Computed values

LDA run on InN3ScY [Imm2], [001], [100] shear strain component = +5.4% finished: calculated minimum vertical band gap = 1.494 eV
PBEsol run on PbSiCSn [Cm], at 0.5 GPa finished: density of electronic states g(E) within roughly 0.4 eV on either side of the Fermi level = 0.335 states/eV per atom
PBEsol run on ordered Ge2.5Si0.5N4 [R-3m], ε_biax = +3% in the (0001) plane finished: cell parameter a = 5.937 Å, unit-cell edge length c = 13.98 Å, theoretical density = 5.874 g/cm³, mean distance to the closest neighbouring atom = 1.938 Å, minimum first-shell distance around Ge = 1.872 Å, largest Ge–ligand distance in the first coordination shell = 2.016 Å
PBE+D3(BJ) run on ordered RbSr0.5Ca0.5Br3 [P2_1/c] (remark: doubtful: it includes the strain energy of another functional's geometry) finished: formation energy per atom = -2.2 eV atom⁻¹
MS2 run on Pd5CuSn6 [P-3m1] finished: calculated VBM–CBM gap = 0.0 eV
PBEsol run on CoPd [R-3m], -1% strain applied along the [0001] axis finished: total magnetic moment per atom = 1.1 Bohr magnetons per atom [experiment: unstrained CoPd (alloy, Fm-3m): saturation moment per atom = 1.165 μB (magnetic induction)]
SevenNet-l3i5 (machine-learned potential) run on MgZn2S2Se [P3m1] finished: bulk modulus K = 61 GPa
r²SCAN0 run on 1T-HfSe2 [P-3m1], ε_biax = -1.5% in the (0001) plane finished: calculated VBM–CBM gap = 1.6 eV [experiment: unstrained HfSe2 (P-3m1): band gap = 1.1 eV]
PET-OMat-S (machine-learned potential) run on Rb4Se4Zr [P-43m], ε_biax = +2% in the (110) plane finished: atomic volume = 40 Å³ per atom
r2SCAN run on ordered Sr0.5Ca0.5TiO3 [Amm2] finished: calculated minimum vertical band gap = 2.835 eV
PBEsol run on BiFO [R-3m], under biaxial strain of -3.6% in the (0001) plane, other dimensions fixed finished: mean distance to the closest neighbouring atom = 2.337 Å, minimum first-shell distance around Bi = 2.279 Å, largest Bi–ligand distance in the first coordination shell = 2.653 Å
PBEsol run on CuInO4Si [I2_12_12_1], under 3 GPa pressure (remark: doubtful: it relaxed to a cell whose proportions differ from the given one's by over 8%) finished: density of electronic states g(E) within roughly 0.4 eV on either side of the Fermi level = 0.373 states/eV per atom
LDA run on D022 Al3Ta finished: atomic volume = 15 Å³ per atom [experiment: volume = 15.75 Å³/atom (293 K, diffraction)]
RPBE run on B2CoFeNi2 [Fmm2], -1.2% strain applied along the [010] axis finished: total magnetic moment per atom = 0.5 Bohr magnetons per atom
r2SCAN run on Fe2K2O13V4 [C2/m] finished: max. atomic spin moment ms = 4.040 μB
PBEsol+D3(BJ) run on diamond-cubic Ge [Fd-3m] finished: atomic volume = 22 Å³ per atom [experiment: volume = 22.64 Å³/atom (298 K, diffraction)]
PET-OMat-S (machine-learned potential) run on CCrNNb [R3m] finished: polycrystalline shear modulus in the Voigt-Reuss-Hill approximation = 71.33 GPa, VRH Young's modulus = 195.8 GPa, second-order elastic constant C11 = 461.1 GPa, second-order elastic constant C12 = 187.3 GPa, second-order elastic constant C13 = 165.6 GPa, second-order elastic constant C33 = 363.4 GPa
PBEsol run on Ni4SiGe3 [Pmn21] (remark: doubtful: it includes the strain energy of another functional's geometry) finished: formation energy per atom = -0.4 eV atom⁻¹
PET-OMAD-S (machine-learned potential) run on ordered Hg0.6Zn0.4Se0.4Te0.6 [R3m] finished: bulk modulus K = 46 GPa
Stillinger-Weber (force field) run on Mo2SSe3, sheet, -1% uniaxial strain in its plane, at right angles to a shortest lattice vector finished: E_strained − E_unstrained = 0.971 meV per atom, 2D uniaxial stress σ (positive in tension) = -1.010 N/m
PBE run on B2CoMn4P [I4/mcm] finished: total magnetic moment per atom = 1.2 Bohr magnetons per atom
GFN1-xTB (tight binding) run on Co3IrSi4 [R3] finished: lowest optical phonon frequency at Γ (imaginary shown as negative) = 124.5 cm⁻¹
PBE run on AlFeNiRu [F-43m] finished: formation energy per atom = -0.3 eV atom⁻¹
HSE06 run on 2H-S2W finished: calculated VBM–CBM gap = 1.5 eV [experiment: band gap = 1.4 eV (indirect, bulk)]
PBEsol run on thenardite-type Ag2O4S, ε_biax = -2% in the (100) plane finished: E_strained − E_unstrained = 2.829 meV per atom, mean biaxial stress (tension positive) = -1.611 GPa
HSE06@PBE run on GeMgO4Sn2, freestanding sheet finished: calculated VBM–CBM gap = 3.3 eV
HSE06@PBE run on O3PbZr [Amm2], ε_biax = +0.8% in the (010) plane finished: calculated VBM–CBM gap = 3.7 eV
rVV10 run on PdS2 [Pa-3], keeping the PdSe2 lattice finished: mean distance to the closest neighbouring atom = 2.288 Å, mean bond length between the S site and its 4 nearest neighbours = 2.548 Å
r2SCAN run on GeSi5 [P3m1] (remark: doubtful: it includes the strain energy of another functional's geometry) finished: formation energy per atom = 0.0 eV atom⁻¹
PBE run on CrN2Ta [P-6] finished: theoretical density = 10.39 g/cm³, mean distance to the closest neighbouring atom = 2.001 Å, cell parameter a = 5.049 Å, unit-cell edge length c = 5.668 Å, mean first-shell distance ⟨R⟩ for the Cr site = 2.049 Å
PBEsol run on MgS [P6_3mc], ε_biax = -2.25% in the (11-20) plane finished: cell parameter a = 3.970 Å, unit-cell edge length c = 12.67 Å, theoretical density = 2.114 g/cm³, mean distance to the closest neighbouring atom = 2.428 Å, minimum first-shell distance around S = 2.427 Å, largest S–ligand distance in the first coordination shell = 2.442 Å [experiment: unstrained MgS (Fm-3m): density = 2.68 g/cm³ (pycnometry)]
MACE-MPA-0+D3(BJ) (machine-learned potential) run on ordered In0.25Ga0.75P0.25As0.75 [Pm], -0.75% strain applied along the [010] axis finished: atomic volume = 24 Å³ per atom